KGaP4O12 (C2/m): theory against experiment

Volume. In the lab it is 14.46 Å³/atom (diffraction). Calculations give 14.47 Å³/atom with r2SCAN.